DFT results

PET-OMat-S (machine-learned potential) gives Nb2WMoO8 in Cmm2 (remark: doubtful: it relaxed to a cell whose proportions differ from the given one's by over 8%) a bulk modulus B of 193 GPa.
PBEsol gives Sr2ScNbO6 in P4/mmm a bulk modulus B of 162 GPa.
SevenNet-0 (machine-learned potential) gives ScInO3 in R32 a bulk modulus B of 159 GPa.
PET-OMAD-S (machine-learned potential) gives Na2Mg3Te4 in P-43m a bulk modulus B of 27 GPa.
PET-OMat-S (machine-learned potential) predicts that ZrTiNi2 in Pm (remark: doubtful) has a bulk modulus B of 138 GPa.
MACE-MPA-0 (machine-learned potential) predicts that ordered Ta5Ge1.5Si1.5 in Fmm2 has a bulk modulus B of 251 GPa.
When ScN (Fm-3m) is measured, the bulk modulus is 221 GPa (powder, synchrotron XRD in a diamond anvil cell to 53.9 GPa). LDA gives rocksalt ScN in Fm-3m a bulk modulus B of 221 GPa.
PET-MAD-S 1.6 (machine-learned potential) gives Ga5P2As2Sb in Imm2 (in the unit cell of Al5P2As2Sb) a bulk modulus B of 62 GPa.
PBEsol gives Th2PO2I in P4mm a bulk modulus B of 49 GPa.
SevenNet-0 (machine-learned potential) gives KBa4Sb3O in I4/mcm a bulk modulus B of 19 GPa.
PBE predicts that MgTe3 in P-421m has a bulk modulus B of 16 GPa.
MACE-MPA-0 (machine-learned potential) gives Ge2ZrTiO6 in R3m a bulk modulus B of 92 GPa.